First-principles data

Pd₃S [Cmcm], under biaxial strain of -2% in the (010) plane; r2SCAN meta-GGA; volume per atom: 15.4 A^3/atom
BePbSe₃Sn [I4mm]; HSEsol; volume per atom: 24.4 A^3/atom
Ta2Nb5 [C2/m]; r2SCAN meta-GGA; volume per atom: 18.0 A^3/atom
HfRb₄S₄ [I4̄2m], P = 2 GPa; r2SCAN meta-GGA; volume per atom: 36.2 A^3/atom
BiCaK [P4/nmm]; r2SCAN meta-GGA; volume per atom: 40.9 A^3/atom
Cu₂S₂SeSi [Cc]; HSE06 hybrid DFT; volume per atom: 18.8 A^3/atom
K2TlPO4 [Imm2], +1.5% biaxial strain in the (001) plane; MACE-MPA-0 (machine-learned potential); volume per atom: 18.6 A^3/atom
Pb₂S₃Sn [Pmmn], under biaxial strain of -0.5% in the (001) plane; PET-OMAD-S (machine-learned potential); volume per atom: 24.9 A^3/atom
Fe₄IrTi [F4̄3m], uniaxially strained by +2.4% along [001]; MACE-MPA-0 (machine-learned potential); volume per atom: 13.0 A^3/atom
CoFe₂Ir₇Ni₂ [Cmm2]; DFT (PBEsol); volume per atom: 12.7 A^3/atom
GePtSr₂ [R3m]; MACE-MPA-0 (machine-learned potential); volume per atom: 33.3 A^3/atom
Ga₂Se₄Te [I4/m], uniaxially strained by +2% along [001]; PET-MAD-S 1.6 (machine-learned potential); volume per atom: 27.1 A^3/atom
Ca₂GaPd₆ [C2/m], uniaxially strained by +2% along [100]; DFT (PBEsol); volume per atom: 17.7 A^3/atom
Cl₂O [I4₁/amd], P = 0.5 GPa; vdW-DF2; volume per atom: 21.4 A^3/atom
germanium [R3̄m]; HSE06 hybrid DFT; volume per atom: 19.2 A^3/atom [lab value: Ge (Fd-3m): volume 22.64 Å³/atom (298 K, diffraction)]
tungsten [Im3̄m], uniaxially strained by -1% along [110]; EAM (force field); volume per atom: 15.4 A^3/atom [lab value: unstrained W (Im-3m): volume 15.85 Å³/atom (298 K, diffraction)]
CuGe₄La₂Ni [Amm2]; DFT (PBEsol); volume per atom: 19.1 A^3/atom
neodymium cuprate [I4/mmm], P = 1.5 GPa; PET-OMat-S (machine-learned potential); volume per atom: 13.7 A^3/atom [lab value: Nd2CuO4 (I4/mmm) at ambient pressure: volume 13.57 Å³/atom (293 K, diffraction)]
HgNi₂O₄ [Fd3̄m]; PBE+U; volume per atom: 11.8 A^3/atom
In₅LiS₄Se₄ [P4̄2m], uniaxially strained by -2% along [110]; r2SCAN meta-GGA; volume per atom: 26.7 A^3/atom
TiNi2Zn [P4/mmm]; PET-OMat-S (machine-learned potential); volume per atom: 12.8 A^3/atom
Al₃Fe₂Ni [P4/mmm]; r2SCAN meta-GGA; volume per atom: 11.6 A^3/atom
AsFeP [P2/m]; DFT (PBEsol); volume per atom: 13.5 A^3/atom
C₂Mo₂N₄Nb₃W [Cm]; HSE06 hybrid DFT; volume per atom: 10.4 A^3/atom
Cu₂SiTe₄Zn [Fmm2]; r2SCAN meta-GGA; volume per atom: 26.6 A^3/atom
AgIn₄ [R3̄m]; DFT (PBEsol); volume per atom: 23.4 A^3/atom
Au₄CaIn₂ [I4/mmm]; N12; volume per atom: 20.5 A^3/atom
In₅RuSc [P4/mmm]; HSE06 hybrid DFT; volume per atom: 21.8 A^3/atom
Br₂ITl [P6₃/mmc]; HSE06 hybrid DFT; volume per atom: 51.3 A^3/atom
Cd₂HgS₄Zn [Pm]; r2SCAN meta-GGA; volume per atom: 24.0 A^3/atom
NbTi2O6 [P-31m]; MACE-MPA-0 (machine-learned potential); volume per atom: 11.1 A^3/atom
Mo₃S₅Te₃Zr [P3m1]; rev-vdW-DF2; volume per atom: 21.1 A^3/atom